Simulation summary

Calculations on hexagonal close-packed metallic rhodium with PBE (remark: doubtful) yield a N(E) within ~0.2 eV of EF of 1.737 states/eV per atom.
Calculations on Zr4C3N (space group Pm-3m) (on the lattice of Ti4C3N) with LDA (remark: doubtful) yield a N(E) within ~0.2 eV of EF of 0.163 states/eV per atom.
With PBEsol, we obtain for orthorhombic HfZrTiN3 (space group Imm2, orthorhombic) (under biaxial strain of -0.75% in the (001) plane) a longest Zr–neighbour distance in the first coordination sphere of 2.284 Å and a strain component in the direction normal to (001) of 0.553 %.
With PBE, we obtain for zinc-blende SnGe (remark: doubtful) a N(E) within ~0.2 eV of EF of 0.050 states/eV per atom.
With LDA, we obtain for tetragonal HfNbSiGeO8 (space group I-4m2, tetragonal) a mass per unit volume of 6.414 g/cm3, an average nearest-neighbor distance of 1.750 Å, an a of 6.553 Å, a c-axis lattice parameter of 6.030 Å and an average Nb-site bond length (8 nearest neighbors) of 2.149 Å.
With PBE, we obtain for Sc3In2Al3N8 (space group Cm) (+1.5% biaxial strain in the (010) plane) a calculated band gap of 1.85 eV.
Calculations on tetragonal Ba2SrZr3O9 (space group P4/mmm, tetragonal) with PBE yield a calculated band gap of 3.21 eV.
Calculations on delafossite LaCuO2 with PBE yield a total (electronic + ionic) dielectric constant of 13.2.
With PBEsol, we obtain for rhombohedral Ga3ScO6 (space group R3, rhombohedral) (with the lattice vectors of Ga3AlO6) an average nearest-neighbor distance of 1.897 Å and an average Sc-site bond length (6 nearest neighbors) of 2.063 Å.
With rev-vdW-DF2, we obtain for graphite (carbon) (space group P6_3/mmc, hexagonal) (ε_biax = -2.4% in the (0001) plane, all other strains zero) (remark: without LO-TO splitting) a highest phonon wavenumber at q = 0 (without LO–TO splitting) of 1711 cm^-1. Measurements on unstrained C (P63/mmc) find a highest zone-centre phonon of 1338 cm⁻¹ (polycrystal, UV Raman).
Calculations on rhombohedral dialuminum triselenide (space group R3, rhombohedral) with PBEsol (remark: doubtful) yield a total (electronic + ionic) dielectric constant of 10.6.
Calculations on cubic Na2Zn3Te4 (space group P-43m, cubic) (ε_biax = +1% in the (111) plane, all other strains zero) with LDA yield an electron effective mass of 0.09 m₀.
With MACE-MPA-0 (machine-learned potential), we obtain for trigonal Zr5NbN6 (space group P-3m1, trigonal) an elastic stiffness constant C44 of 145.6 GPa, a νH of 0.304, a polycrystalline longitudinal elastic wave velocity vl of 7.531 km/s, an aggregate shear-wave velocity VS of 3.997 km/s and an elastic-constant Debye temperature TD of 580.6 K.
With MACE-MPA-0 (machine-learned potential), we obtain for orthorhombic Hf2SnGeO8 (space group Cmmm, orthorhombic) (ε_biax = +1% in the (001) plane, all other strains zero) a total energy per atom referenced to zero strain of 2.840 meV per atom and a mean biaxial stress (tension positive) of 3.724 GPa.
With MACE-MPA-0 (machine-learned potential), we obtain for A15 Mo3Ga (space group Pm-3n) (+2.25% biaxial strain in the (001) plane) a mean atomic volume of 15.8 Å³/atom. As measured, unstrained Mo3Ga (Pm-3n) has a volume of 15.05 Å³/atom (35 K, diffraction).
With LDA, we obtain for a 2D sheet of germanium(II) selenide (biaxial strain ε∥ = +3%) a total energy per atom referenced to zero strain of 14.62 meV per atom and an average in-plane stress (tensile positive) of 1.833 N/m.
Calculations on α-trizinc diphosphide (under biaxial strain of +2% in the (001) plane) with HSE06@PBE yield a calculated Eg (direct) of 0.563 eV. As measured, unstrained Zn3P2 (tetragonal, P42/nmc) has a band gap of 1.5 eV (direct).
Calculations on monoclinic TiSiGe (space group C2/m, monoclinic) (under biaxial strain of -1.2% in the (001) plane) with PET-OMat-S (machine-learned potential) yield a mean atomic volume of 15.1 Å³/atom.
Calculations on orthorhombic VPtNi (space group Pmmm, orthorhombic) (under biaxial strain of +3% in the (001) plane) with LDA yield a N(E) within ~0.2 eV of EF of 0.901 states/eV per atom.
With WC, we obtain for cubic Au2As (space group Fd-3m, cubic) a N(E) within ~0.2 eV of EF of 0.253 states/eV per atom.
Calculations on orthorhombic Ga7P6As (space group Imm2, orthorhombic) (+1% uniaxial strain parallel to [100]) with LDA (remark: doubtful) yield an electron effective mass of 0.08 m₀.
Calculations on GeS (space group R3m) (-4.5% biaxial strain in the (0001) plane) with PBEsol yield a total energy per atom referenced to zero strain of 30.15 meV per atom and a mean biaxial stress (tension positive) of -4.646 GPa.
Calculations on B6N5P (space group R3) (-1.2% biaxial strain in the (0001) plane) with revPBE yield a calculated band gap of 3.56 eV.
With PBEsol, we obtain for trigonal CdHgSTe (space group P3m1, trigonal) (under biaxial strain of -0.5% in the (0001) plane) an a of 4.352 Å, a c-axis lattice parameter of 7.200 Å, a mass per unit volume of 6.647 g/cm3, an average nearest-neighbor distance of 2.601 Å, a minimum first-shell distance around S of 2.514 Å and a longest S–neighbour distance in the first coordination sphere of 2.620 Å.
Calculations on θ-aluminium oxide with PBEsol yield a mass per unit volume of 3.591 g/cm3, an average nearest-neighbor distance of 1.792 Å, an a of 11.81 Å, a lattice parameter b of 2.921 Å, a c-axis lattice parameter of 5.636 Å and a cell angle beta (conventional cell) of 104.1 degrees. In experiments on it, the density is 3600 kg/m³ (θ, approximate value) and a = 11.854, b = 2.904, c = 5.622 Å (neutron powder diffraction, on the paper's own axes).
With PBEsol, we obtain for cubic K2TaSbO6 (space group Fm-3m, cubic) a mean atomic volume of 12.6 Å³/atom.
Calculations on PbCaHf2O6 (space group P4/mmm) (at 3 GPa) with PBEsol yield a mean atomic volume of 13.4 Å³/atom.
With PBEsol, we obtain for TiO2 (space group R32) a calculated Eg (direct) of 3.857 eV. When TiO2 (anatase, I41/amd) is measured, the smallest direct gap is 3.5 eV.
With PBE, we obtain for hexagonal Sm3CoGaS7 (space group P6_3, hexagonal) a mean atomic volume of 21.1 Å³/atom.
With PET-OMAD-S (machine-learned potential), we obtain for monoclinic CdHgZnSe3 (space group Cm, monoclinic) a bulk modulus K of 55 GPa.
With PBEsol, we obtain for perovskite potassium zinc trifluoride (space group Pm-3m, cubic) a total (electronic + ionic) dielectric constant of 9.6. In experiments on it, the static permittivity is 8.85.
Calculations on monoclinic YScTa2O8 (space group P2, monoclinic) with SevenNet-l3i5 (machine-learned potential) yield a bulk modulus K of 144 GPa.